DFT results

At the PBEsol level, TiPt6Pd in P4/mmm (-1% biaxial strain in the (001) plane) shows a volume of 14.7 Å³/atom. At the r²SCAN level, Na2Rh in Fm-3m, no. 225 shows a lattice constant a of 6.906 Å, a density of 3.002 g/cm³, a mean distance to the nearest neighbour of 2.991 Å, a shortest distance from Na to its first shell of neighbours of 2.991 Å and a longest distance from Na to its first shell of neighbours of 2.991 Å. According to r²SCAN, In2Al4P3Sb3 in P3m1, no. 156 (biaxial ε_∥ = -2%, (11-20) plane) has a volume of 25.8 Å³/atom. At the GFN1-xTB (tight binding) level, Pd7Al in Fm-3m (remark: without LO-TO splitting) shows a highest zone-center phonon of 212 cm-1. According to HISS, CaAgCuSi2 in I-4m2 (at 6 GPa) has a computed band gap of 0.00 eV. According to r2SCAN+rVV10, BeMn3Se4 in R3m (remark: not the ground state) has a formation energy of -0.82 eV/atom. At the PBEsol level, CaLaPdZn in Amm2 shows a formation energy of -0.50 eV/atom. At the HISS level, Pb3SnSeS3 in Cm (remark: doubtful: the cells may differ in a second way, such as a distortion that only some of them made, so their differences needn't come from the stated change) shows a computed band gap of 0.83 eV. At the HSE06 level, AlGa5N6 in R3, no. 146 shows a computed smallest direct gap of 3.589 eV. At the PET-OMAD-S+D3(BJ) (machine-learned potential) level, stishovite (silica) in P4_2/mnm, no. 136 (-3% axial strain in the [100] direction) shows a mean lattice thermal conductivity at 300 K of 101.6 W/(m K), a lattice thermal conductivity across the c axis at 300 K of 86.03 W/(m K), a lattice thermal conductivity along the c axis at 300 K of 132.7 W/(m K) and a mean lattice thermal conductivity at 300 K with a single isotope of each element of 104.3 W/(m K). As measured, unstrained SiO2 (P42/mnm) has a thermal conductivity of 80 W/(m K) (single crystal, 295 K, time-domain thermoreflectance). According to PBEsol, BaMg2Cu in R3m, no. 160 (lattice fixed to that of BaMg2Au) has a density of states within about 0.2 eV of the Fermi level of 0.669 states/eV per atom, a mean Fermi velocity of 4.808 10⁵ m/s, a Drude plasma energy (mean over directions) of 4.403 eV, a Drude plasma energy (in the basal plane) of 4.961 eV, a Drude plasma energy (along c) of 2.991 eV and a resistivity times mean free path, ρλ (mean over directions) of 15.33 10⁻¹⁶ Ω m². At the HSE06 level, InGaAsP in P-4m2, no. 115 (+1.5% axial strain along [001] at fixed cross-section) shows a computed band gap of 1.04 eV. According to LDA, ZnCd2Al2Se6 in P1, no. 1 (remark: doubtful: it includes the strain energy of another functional's geometry) has an energy of mixing from Zn3Al2Se6 and Cd3Al2Se6 in the R3 structure of 1.369 meV/atom. According to r2SCAN+D4, Ba6Te2S3Se in C2, no. 5 (remark: doubtful: it includes the strain energy of another functional's geometry) has a formation energy of -2.31 eV/atom. According to HSE03, Ti2PdSi2 in Immm, no. 71 has a lowest optical phonon at the zone centre (negative if imaginary) of 146.0 cm⁻¹. At the r²SCAN level, AgCuNi2O4 in P-6m2, no. 187 shows a magnetic moment of 0.25 μB/atom.